Simulation summary

HSE06 hybrid DFT gives V2LuLaO8 [No. 119] (-2.4% (100) biaxial strain, out-of-plane dimension fixed) a calculated smallest direct gap of 4.591 eV. LDA+U gives Zn3MgS4 [No. 156] a calculated smallest direct gap of 2.336 eV. In the lab, Zn0.75Mg0.25S (alloy, P63mc) shows a band gap of 3.95 eV (film, 300 K, optical transmission). HSE06+D3 gives C24H14N2O2Te2 [No. 14] a calculated smallest direct gap of 1.614 eV. SCAN gives Al2TeO6 [No. 162] ((11-20) in-plane biaxial strain of +3%) a calculated smallest direct gap of 1.910 eV. GGA-PBEsol predicts that NbAlF8 [No. 38] has a calculated smallest direct gap of 4.310 eV. r2SCAN+D3(BJ) predicts that Bi2CdS4 [No. 166] (-1.5% uniaxial strain parallel to [1-100]) has a calculated smallest direct gap of 1.264 eV. evGW@r2SCAN gives SrBaO4 [No. 12] (P = 16 GPa) a calculated smallest direct gap of 5.125 eV and a median energy of the optical transitions of 13.37 eV. HSE06 hybrid DFT predicts that AgSr2O2Br [No. 166] has a calculated smallest direct gap of 4.404 eV and a median energy of the optical transitions of 9.008 eV. HISS predicts that a sheet of WMoS3Se has a calculated smallest direct gap of 2.232 eV and a hole mass (harmonic mean over directions) of 0.400 m_e. r2SCAN meta-GGA gives RbTaI6 [R-3m] (remark: doubtful: it relaxed to a cell whose proportions differ from the given one's by over 8%) a calculated smallest direct gap of 1.243 eV. HSE06+D3 predicts that Hf3S5Se [No. 8] ([010]–[100] shear strain: +2.25%) has a calculated smallest direct gap of 1.898 eV, a hole mass (harmonic mean over directions) of 0.343 m_e, an energy relative to the unstrained cell of 0.670 meV/atom and a shear stress of 0.407 GPa. Experimentally, unstrained Hf3S5Se (alloy, P-3m1) has a band gap of 1.73 eV (300 K, optical absorption edge). HSE06+D3(BJ) predicts that bromine [No. 12] has a calculated smallest direct gap of 1.675 eV. MGGAC predicts that C3H9ClSi [P21/m] has a calculated smallest direct gap of 7.079 eV. WC predicts that NbTaIn2O8 [No. 3] has a calculated smallest direct gap of 3.494 eV. MS0 gives Zn4PbTe5 [No. 119] a calculated smallest direct gap of 1.385 eV. HSE06 hybrid DFT gives Pd2TeSeS2 [No. 1] ((001) in-plane biaxial strain of -0.5%) a calculated smallest direct gap of 1.625 eV.